Calculated properties

Crystal & Space group & System & Theory & Remark & Result & expt. \\
\hline
Bi3InTe6 & Cmc21 & - & r²SCAN & - & E_form -0.20 eV/atom & - \\
HfTi3Cu2 & P4mm & (110) surface, 6.3 Å film & HSE & doubtful: it includes the strain energy of another functional's geometry & specific surface energy 2.19 J m⁻² & - \\
tricalcium divanadate & C2/m & iridium atom occupying a calcium lattice site (site 1 of 2), 1-in-12 replacement & r²SCAN & doubtful: the cell's symmetry or starting geometry may have kept it from a lower structure & theoretical largest gap near EF 1.471 eV; theoretical energy of the lowest unoccupied state relative to the highest occupied state 1.471 eV & undoped Ca3V2O8 (R3c): band gap 3.55 eV (powder, UV-vis diffuse reflectance) \\
dipalladium silicide & P31m & indium atom occupying a silicon lattice site (site 2 of 2), 1-in-9 replacement & r²SCAN & - & density of electronic states g(E) within roughly 0.4 eV on either side of the Fermi level 0.246 states/eV per atom & - \\
ScIn2Hf4N7 & C2/m & germanium atom occupying an indium lattice site, 1-in-4 replacement & r²SCAN & - & substitutional energy 0.80 eV & - \\
KAgC2 & P4/mmm & neutral silver-on-potassium antisite, 32-atom simulation cell & DD-r2SCANH & - & theoretical largest gap near EF 3.845 eV; theoretical energy of the lowest unoccupied state relative to the highest occupied state 3.845 eV & - \\
Ta2W4Mo & Cm & (010) surface, 9.0 Å film & r2SCAN+SOC & - & WF 4.73 eV & - \\
BiSbSe2Te & R3m & 2D form, 1-layer slab & r2SCAN+D4 & doubtful: it includes the strain energy of another functional's geometry & E_form -0.22 eV/atom & - \\
Y5Ge3 & P63/mcm & platinum atom occupying a germanium lattice site, 1-in-12 replacement & HSE & - & substitutional energy 0.10 eV & - \\
In3Ga2As3Sb2 & Imm2 & (010) face, 6.5 Å thick film & r2SCAN+D3(BJ) & doubtful: it includes the strain energy of another functional's geometry & specific surface energy 0.69 J m⁻² & - \\
Zr3Pt4As4 & I-42m & - & r²SCAN & - & atomic volume 20.8 Å³ per atom & - \\
ordered ZnS0.6Se0.4 & Imm2 & (100) face, 7.7 Å thick film & HLE16 & - & electron affinity (EA) 4.09 eV & - \\
Ba3Sr3Sn2O2 & R-3m & - & MACE-MPA-0 (machine-learned potential) & - & C44 29.75 GPa; isotropic Poisson ratio (VRH) 0.221; longitudinal sound velocity vl (polycrystalline) 4.086 km s⁻¹; polycrystalline transverse sound velocity 2.446 km s⁻¹; θD from the mean sound velocity 258.3 K & - \\
NaAcPb2S4 & I4/mmm & (100) face, 8.9 Å thick film & HSE & - & theoretical energy gap 1.77 eV & - \\
PtPd6Au & P4/mmm & neutral palladium monovacancy (next to 2 Au, 8 Pd and 2 Pt), 32-atom simulation cell & r2SCAN+SOC & - & density of electronic states g(E) within roughly 0.4 eV on either side of the Fermi level 1.399 states/eV per atom & - \\
Hf2NiCu3Al2 & P3m1 & (11-20) surface, 10.4 Å film & vdW-DF & doubtful: it includes the strain energy of another functional's geometry & specific surface energy 1.91 J m⁻² & - \\
Ti3Nb3C2 & Pmm2 & - & GGA-PBEsol & - & theoretical energy gap 0.00 eV & - \\
HfTiN & P3m1 & (11-20) face, 6.2 Å thick film & HSEsol & - & theoretical energy gap 0.00 eV & - \\
Ni3In2Se2 & R-3m & S substituting for Se, 1 in 8 & vdW-DF-C09 & - & density of electronic states g(E) within roughly 0.4 eV on either side of the Fermi level 0.525 states/eV per atom & - \\
ordered Ba0.5Sr0.5F & R-3m & (11-20) face, 11.0 Å thick film & GGA-PBEsol & - & theoretical energy gap 0.00 eV & - \\
Ga2Al3O8 & C2/m & - & r²SCAN & - & closest atom–atom distance 1.842 Å & - \\
CaAgAl6 & P4/mmm & lead atom occupying an aluminum lattice site (4-fold site), 1-in-24 replacement & HSE & - & substitutional energy 0.92 eV & - \\
LaNi2In & Pmma & magnesium atom occupying an indium lattice site, 1-in-8 replacement & r²SCAN & - & substitutional energy 0.65 eV & - \\
Nb3W4Mo & P4mm & (110) face, 11.2 Å thick film & GGA-PBEsol & - & specific surface energy 3.05 J m⁻² & - \\
WRh4Pt4 & I4/mmm & (100) face, 8.2 Å thick film & rMS-RPBEl & - & WF 4.99 eV & - \\
Hf2Ta3Si4 & P21/c & (010) face, 10.2 Å thick film & HSE & doubtful: it includes the strain energy of another functional's geometry & specific surface energy 2.72 J m⁻² & - \\
Ba2Au7Bi & P-4m2 & Pb substituting for Bi, 1 in 4 & r2SCAN-L & doubtful: it includes the strain energy of another functional's geometry & substitutional energy 0.02 eV & - \\
CoPd & R-3m & - & HSE & doubtful: the cells may be in different spin or electronic states, so their differences needn't come from the stated change & density of electronic states g(E) within roughly 0.2 eV on either side of the Fermi level 0.543 states/eV per atom; spin polarization P close to the Fermi level -61.30 %; maximum atom-resolved spin moment 2.136 μ_B & CoPd (phase not stated): ordered moment 2 μB (for Co, neutron diffraction) \\
La3Pt2NiZnSn2 & Amm2 & (010) face, 6.5 Å thick film & HSEsol & doubtful: it includes the strain energy of another functional's geometry & specific surface energy 1.14 J m⁻² & - \\
Fe4Pt3Ni & P4/mmm & (110) face, 3.8 Å thick film & r²SCAN & - & specific surface energy 2.23 J m⁻² & - \\
Ta4Cr3 & P6/mmm & - & SCAN & - & theoretical energy gap 0.00 eV & - \\
KAuTe & P63/mmc & - & HSE & - & theoretical energy of the lowest unoccupied state relative to the highest occupied state 0.133 eV & - \\